Calculated properties

rev-vdW-DF2 gives MgO [Fm-3m] (+1.6% uniaxial strain along [001], other dimensions held) a calculated lowest direct bandgap of 4.423 eV. Experimentally, unstrained MgO (rock salt, Fm-3m) has a band gap of 7.7 eV.

WC gives zinc blende cadmium telluride a calculated lowest direct bandgap of 0.685 eV. In the lab, it shows a band gap of 1.5 eV (zinc blende).

DFT (r2SCAN) gives Al3 As4 Ga1 [P4̄3m] (cell parameters taken from InAl₃As₄) a calculated lowest direct bandgap of 1.511 eV. As measured, unstrained Ga0.25Al0.75As (alloy, F-43m) has a smallest direct gap of 2.42 eV (300 K, Schottky barrier photoresponse).

DFT-PBE predicts that MgZnO2 [P-4m2] (+1.6% biaxial strain in the (100) plane, other dimensions held) has a calculated lowest direct bandgap of 1.764 eV. When MgZnO2 (alloy, P63mc) is measured, the band gap is 4.5 eV (film).

DFT (LDA) predicts that GaScIn2N4 [R-3m] has a calculated lowest direct bandgap of 1.548 eV.

DFT-PBEsol gives rock-salt NaCl [Fm-3m] (+1.6% uniaxial strain along [110]) a calculated lowest direct bandgap of 4.947 eV. As measured, unstrained NaCl (rock-salt, Fm-3m) has a band gap of 8.5 eV (approximate).

DFT-PBE gives In2GaN3 [P-3m1] a calculated lowest direct bandgap of 0.401 eV.

HSE06@PBE gives As1 B1 Ga1 Sb1 [R3m] a calculated lowest direct bandgap of 1.522 eV.

GW (G0W0 from PBE) gives ZB indium phosphide a calculated lowest direct bandgap of 1.196 eV. Experimentally, it has a band gap of 1.34 eV (zinc blende, 300 K).

r²SCAN+rVV10 predicts that MgPb2S2Se [I4/mmm] has a calculated lowest direct bandgap of 1.543 eV.

vdW-DF-C09 gives zinc blende aluminum antimonide a calculated lowest direct bandgap of 1.480 eV. Measurements on AlSb (F-43m) find a smallest direct gap of 2.3 eV (zincblende, 0 K, at zone centre).

DFT-PBEsol gives cubic sodium sulfide (under 1.5 GPa) a calculated lowest direct bandgap of 2.565 eV.

DFT (r2SCAN) gives Mg1 S2 Te1 Zn2 [P3m1] a calculated lowest direct bandgap of 1.011 eV.

DFT-PBEsol gives zinc blende ZnSe [F4̄3m] ((111) in-plane biaxial strain of +1%) a calculated lowest direct bandgap of 1.124 eV. When unstrained ZnSe (F-43m) is measured, the band gap is 2.82 eV.

HSE06@PBE gives PbSb2O6-type CaSb2O6 [P-31m] a calculated lowest direct bandgap of 4.914 eV.

HSE06+D3(BJ) gives Be1 Se1 Te1 Zn1 [P3m1] ((0001) in-plane biaxial strain of -0.5%) a calculated lowest direct bandgap of 2.441 eV.

DFT-PBEsol predicts that C2 Si1 Zr1 [P6₃mc] has a calculated lowest direct bandgap of 0.833 eV.

GW (G0W0 from PBEsol) predicts that Hf1 Pd1 Si1 [F4̄3m] has a calculated lowest direct bandgap of 2.027 eV.

HSE06@PBE gives Al2 P1 Sb1 [P3m1] a calculated lowest direct bandgap of 0.889 eV.

hybrid DFT (HSE06) predicts that ScGaN2 [P3m1] (on the lattice of ScInN2) has a calculated lowest direct bandgap of 2.513 eV.

hybrid DFT (HSE06) predicts that antifluorite lithium telluride (under 1.5 GPa) has a calculated lowest direct bandgap of 4.200 eV.

HSE06@PBE predicts that griceite (lithium fluoride) has a calculated lowest direct bandgap of 11.37 eV. Experiment gives it a band gap of 13.6 eV (direct, at zone centre).

DFT (LDA) predicts that zinc blende magnesium selenide has a calculated lowest direct bandgap of 2.406 eV. In the lab, MgSe (F-43m) shows a band gap of 4.0 eV (zincblende).

DFT (r2SCAN) gives Na1 O4 Re1 [I4₁/a] a calculated lowest direct bandgap of 3.939 eV.